First-principles data

We ran HSE06 on trigonal KLaPbF6 (potassium lanthanum lead fluoride) (P3, trigonal) and found that its calculated minimum direct band gap is 6.556 eV and its direction-averaged hole mass m_h (harmonic mean) is 2.607 mₑ.

We ran r2SCAN+D3(BJ) on rhombohedral InNbO3 (indium niobium oxide) (R3m, rhombohedral) and found that its calculated minimum direct band gap is 0.856 eV.

We ran rev-vdW-DF2 on trigonal LaAgCdSb2 (lanthanum silver cadmium antimonide) (P3m1, trigonal) ([11-20]–[1-100] shear strain: +3%) and found that its calculated minimum direct band gap is 0.475 eV.

We ran DSH on tetragonal ScInAl2N4 (scandium indium aluminum nitride) (P-4m2, tetragonal) (biaxial ε_∥ = -1.2%, (100) plane) and found that its calculated minimum direct band gap is 3.570 eV.

We ran HSE06 on LiIBr2 (P63/mmc) (-1% uniaxial strain along [1-100]) and found that its calculated minimum direct band gap is 1.718 eV.

When rock salt TlI is calculated with r2SCAN+rVV10, the calculated minimum direct band gap is 2.283 eV. In the lab, TlI (Cmcm) shows a band gap of 2.87 eV (single crystal, 2 K, polarised reflectance).

When trigonal MgZn3Se2Te2 (P3m1, trigonal) (-3.6% biaxial strain in (0001), no Poisson relaxation) is calculated with vdW-DF2, the calculated minimum direct band gap is 0.362 eV.

We ran r2SCAN+rVV10 on rhombohedral HgZn4S2Se3 (R3m, rhombohedral) and found that its calculated minimum direct band gap is 1.234 eV.